DFT results

SnGaPdLa (R3m, #160)
functional: PET-OMAD-S (machine-learned potential)
remark: without LO-TO splitting
top zone-centre optical mode: 187 cm^-1

CoHgC4N4Se3S (P1)
functional: DFT (PBEsol)
remark: without LO-TO splitting
top zone-centre optical mode: 2118 cm^-1

monoclinic ordered Li<sub>2</sub>Te<sub>0.5</sub>Se<sub>0.5</sub>S<sub>2</sub> (C2/m)
functional: DFT (r2SCAN)
ΔE$_{f}$: -0.8 eV atom⁻¹

HfSi3C4 (P-4m2)
functional: hybrid DFT (HSE06)
density: 5.575 g cm⁻³
mean nearest-neighbor separation: 1.932 angstrom
unit-cell parameter a: 3.181 angstrom
unit-cell edge length c: 9.149 angstrom
avg. NN distance at the Hf site (4 neighbors): 2.117 angstrom

zinc-blende BP, strained +3% in shear between [110] and [001]
functional: GFN1-xTB (tight binding)
remark: without LO-TO splitting
top zone-centre optical mode: 798 cm^-1
observed: unstrained BP (zinc blende, F-43m): highest zone-centre phonon 794 cm⁻¹ (300 K, Raman scattering)

Mo4Pt (R-3m)
functional: DFT (PBEsol)
C33: 482.1 GPa
C44: 96.23 GPa
Poisson's ratio (Hill): 0.336
polycrystalline longitudinal sound velocity: 5.715 km/s
transverse wave speed c$_{T}$ in a polycrystalline solid: 2.842 km/s
elastic Debye temperature θ$_{D}$: 382.3 K

SnPS$_{3}$ (R$\bar{3}$, #148)
functional: evGW0@PBEsol
calculated minimum vertical band gap: 2.540 eV

Ag3PS4 (Pmn21)
functional: HISS
calculated band gap: 2.8 eV
observed: optical gap 2.43 eV (at room temperature, by diffuse reflectance)

Pt$_{2}$Ti$_{2}$S$_{3}$Se$_{5}$ (Pm, #6), uniaxial [001] strain of +1.5%
functional: rVV10
longest center-to-vertex distance in the S coordination polyhedron: 2.452 angstrom
mean transverse strain ε$_{trans}$: -0.209 %

NaCsSe (P4$_{2}$/mmc, #131)
functional: hybrid DFT (HSE06)
remark: without LO-TO splitting
top zone-centre optical mode: 136 cm^-1

antiperovskite Sc3InN (Pm-3m), -3% uniaxial strain along [111], other dimensions held
functional: r²SCAN+D3(BJ)
mean density of states in a window of roughly ±0.2 eV centred on E$_{F}$: 0.446 states/eV per atom
E$_{strained}$ − E$_{unstrained}$: 12.50 meV per atom
uniaxial stress σ (positive in tension): -7.892 GPa

Zn$_{5}$HgS$_{3}$Se$_{3}$ (P3m1, #156)
functional: WC
electron effective mass: 0.10 m0

Ti$_{3}$TaC$_{4}$ (Cmmm, #65)
functional: LDA+SOC
mean density of states in a window of roughly ±0.2 eV centred on E$_{F}$: 0.251 states/eV per atom

β-cristobalite SiO2 (I-42d), -1% uniaxial strain along [110]
functional: r²SCAN+rVV10
E$_{strained}$ − E$_{unstrained}$: 0.491 meV per atom
uniaxial stress σ (positive in tension): -0.471 GPa

Cr$_{2}$Ta (Fd$\bar{3}$m, #227), uniaxial [111] strain of +2%
functional: PET-OMAD-S (machine-learned potential)
minimum optical phonon frequency ω$_{min}$ at the Γ point (imaginary modes negative): 140.5 cm^-1

Ca$_{2}$AsPS$_{6}$ (R3, #146), ε$_{biax}$ = +1% in the (0001) plane, all other strains zero
functional: rVV10
E$_{strained}$ − E$_{unstrained}$: 1.369 meV per atom
mean in-plane normal stress in the tension-positive convention: 0.888 GPa